Computed values

PET-MAD-S 1.6 (machine-learned potential) predicts that Ag4Al2Ga [Pm] has a volume of 16.7 Å³ per atom.

WC gives BaPdSeS [P2_1/m] a volume of 26.3 Å³ per atom.

Stillinger-Weber (force field) gives Hg2ZnTe3 [Cc] a volume of 31.8 Å³ per atom.

SevenNet-0 (machine-learned potential) predicts that CuAg6Pd5Sn4 [Fmm2] has a volume of 17.6 Å³ per atom.

HISS gives Nb3Se12I [P4/mnc] a volume of 28.5 Å³ per atom. In experiments on it, the volume is 26.91 Å³/atom (diffraction).

GGA-PBEsol predicts that MgSc3Ru2 [P4/mmm] has a volume of 18.4 Å³ per atom.

GGA-PBEsol predicts that Ca4Cu3NiSi8 [C2/m] has a volume of 17.6 Å³ per atom.

PET-MAD-S 1.6 (machine-learned potential) predicts that LaAu2GaSi [P4/nmm] has a volume of 20.0 Å³ per atom.

r2SCAN+D3(BJ) gives CdO (cadmium monoxide) [Fm-3m] a volume of 13.0 Å³ per atom. As measured, CdO (Fm-3m) has a volume of 12.94 Å³/atom (diffraction).

PET-OMat-S (machine-learned potential) predicts that Co3B (tricobalt boride) [I-42m] has a volume of 9.2 Å³ per atom. In the lab, Co3B (Pnma) shows a volume of 9.54 Å³/atom (diffraction).

SevenNet-l3i5 (machine-learned potential) predicts that ScTiAg4 [P4/mmm] has a volume of 18.3 Å³ per atom.

PET-OMAD-S (machine-learned potential) predicts that SrLa2CuAg5 [Amm2] (remark: doubtful: it relaxed to a cell whose proportions differ from the given one's by over 8%) has a volume of 23.2 Å³ per atom.